Computed values

- Zn₂Sn₂P₃As (C2): PBEsol lattice parameter along the a axis 12.72 angstrom, b-axis lattice constant 5.667 angstrom, unit-cell parameter c 5.681 angstrom, mass density 4.856 g/cc, average nearest-neighbor distance 2.410 angstrom, conventional-cell β 116.5 deg
- GeZrO₃ (Amm2): HSE06@PBE theoretical band-gap energy 3.52 eV
- HfV₃O₈ (Cmmm): PET-OMat-S (machine-learned potential) bulk modulus B 221 GPa
- GeSiO4 (C2), -1.6% biaxial strain in the (001) plane: HSE06@PBE theoretical Eg^dir 6.498 eV
- HfWO₄ (P2₁/c), under uniaxial strain of -0.5% in the [010] direction: LDA maximum distance from Hf to its first-shell neighbors 2.124 angstrom, mean lateral strain ε_lat 0.201 %
- lead titanate (Amm2), ε_biax = +1.5% in the (001) plane: PBE lattice parameter along the a axis 3.972 angstrom, b-axis lattice constant 5.780 angstrom, unit-cell parameter c 5.795 angstrom, mass density 7.566 g/cc, average nearest-neighbor distance 1.988 angstrom, minimum first-shell distance around Pb 2.413 angstrom; vs experiment: unstrained PbTiO3 (macedonite, tetragonal perovskite, P4mm): density 7.82 g/cm³
- NaRu3Si2 (P6/mmm): PBEsol volume per atom 15.8 A^3/atom
- LuGa₂AlO₆ (R3): PBEsol (remark: without LO-TO splitting) highest phonon wavenumber at q = 0 (without LO–TO splitting) 681 1/cm
- Sn₅STe₄ (I4/mmm): PET-OMat-S (machine-learned potential) volume per atom 31.4 A^3/atom
- KSbO2S (P4mm): PBE mass density 3.794 g/cc, average nearest-neighbor distance 2.244 angstrom, lattice parameter along the a axis 3.833 angstrom, unit-cell parameter c 6.700 angstrom, average distance from the Sb site to its 5 nearest neighbors 2.096 angstrom
- Mg3Si2GeAs6 (P31m): r2SCAN ΔHf -0.24 eV atom⁻¹
- Pt₃Hg₃Ga₂ (Pm): PBE volume per atom 21.0 A^3/atom
- BaTiO3 (Amm2), at 10 GPa: GW (G0W0 from PBE) theoretical band-gap energy 3.22 eV; vs experiment: BaTiO3 (P4mm): band gap 3.3 eV (n-type)
- L12 Ni₃Fe: optB86b-vdW bulk modulus B 211 GPa
- HfSeTe (P3m1): PBE+D3(BJ) ΔHf -1.07 eV atom⁻¹
- Pt₄Tl₂Bi₃I₃, isolated sheet: RPBE (remark: doubtful) ionisation energy 4.54 eV
- Y₂InGaO₆ (P-6m2), under uniaxial strain of -2% in the [1-100] direction: PBEsol average electron effective mass 0.37 mₑ
- Ba₂ZrTiO₆ (P4/mmm), shear strain of +2.4% between the [100] and [001] directions: PBEsol strain energy Es 2.483 meV per atom, shear stress τ 2.425 GPa
- lithium zinc nitride (P4/nmm): PET-OMat-S (machine-learned potential) energy per atom referenced to the F-43m atomic arrangement 92.47 meV per atom
- MgZn₂Se₃ (P3m1): LDA lowest ω_opt(Γ) (< 0 if imaginary) 24.02 1/cm
- LaRhGe3 (I4mm): r2SCAN volume per atom 19.8 A^3/atom
- LaBiAl₂O₆ (P-3m1): PBEsol lowest ω_opt(Γ) (< 0 if imaginary) 67.18 1/cm
- L12 MnPt3 (Pm-3m), no spin: optB88-vdW volume per atom 14.6 A^3/atom; vs experiment: MnPt3 (Pm-3m): volume 14.80 Å³/atom (diffraction)
- NiAs-type nickel bismuthide (P6₃/mmc), +2% axial strain along [0001] at fixed cross-section: PET-OMAD-S (machine-learned potential) (remark: without LO-TO splitting) highest phonon wavenumber at q = 0 (without LO–TO splitting) 188 1/cm
- ZnSnO2 (P4mm), at 2 GPa: PBEsol+U+D3(BJ) (remark: without LO-TO splitting) highest phonon wavenumber at q = 0 (without LO–TO splitting) 541 1/cm
- GeSi2O6 (C222), -1.5% uniaxial strain along [001]: PET-OMAD-S+D3(BJ) (machine-learned potential) strain energy Es 0.731 meV per atom, uniaxial tensile stress (negative in compression) -1.055 GPa
- Cr3Fe3Ge2 (Amm2): SevenNet-l3i5 (machine-learned potential) ΔHf -0.07 eV atom⁻¹
- Ge5C7 (P3m1): PBE mass density 5.307 g/cc, average nearest-neighbor distance 1.817 angstrom, lattice parameter along the a axis 2.951 angstrom, unit-cell parameter c 18.56 angstrom, average distance from the C site to its 4 nearest neighbors 1.780 angstrom
- Hf₂Nb₃C₂N₃ (C2/m): PET-OMat-S (machine-learned potential) (remark: without LO-TO splitting) highest phonon wavenumber at q = 0 (without LO–TO splitting) 621 1/cm
- Hf₂TiCN₂ (Pm): PET-MAD-S 1.6 (machine-learned potential) ΔHf -1.70 eV atom⁻¹
- CdH2O2, sheet: PBEsol+U electron affinity (EA) 2.09 eV
- PdFe3 (R-3m): WC (remark: doubtful: it includes the strain energy of another functional's geometry) ΔHf 0.11 eV atom⁻¹